Simulation summary

Task: estimate the r2SCAN+rVV10 result for As2Te2S (P21/c).
Answer: volume 28.2 Å³/atom

Task: estimate the r2SCAN+rVV10 result for NaNbS2 (P63/mmc).
Answer: volume 17.7 Å³/atom
In the lab, NaNbS2 (P63/mmc) shows a volume of 17.81 Å³/atom (diffraction).

Task: estimate the HSE result for CsSbO2 (C2/c).
Answer: volume 24.8 Å³/atom

Q: What does HSE give for CsTaO2F2 (P4/mmm)?
A: The volume is 17.2 Å³/atom.

Task: estimate the r²SCAN result for Al3ZnMg3Si2 (P-62m).
Answer: volume 17.4 Å³/atom

Task: estimate the r2SCAN+rVV10 result for CaPbTi2O6 (Pm).
Answer: volume 11.7 Å³/atom

Q: What does r²SCAN give for YLaB2N2 (Amm2)?
A: The volume is 13.1 Å³/atom.

Q: What does r²SCAN give for Zn2PtNi (I4/mmm)?
A: The volume is 13.0 Å³/atom.

Q: What does r2SCAN+rVV10 give for RhPtSeBr5 (P-1)?
A: The volume is 25.8 Å³/atom.

Q: What does r²SCAN give for CaSr2Ra (P4/mmm)?
A: The volume is 57.1 Å³/atom.

Q: What does r²SCAN give for niobium monoxide (Pm-3m)?
A: The volume is 12.5 Å³/atom.
In experiments on NbO (Pm-3m), the volume is 12.44 Å³/atom (diffraction).

Q: What does r²SCAN give for Ti2WGe2 (Pmc21)?
A: The volume is 15.5 Å³/atom.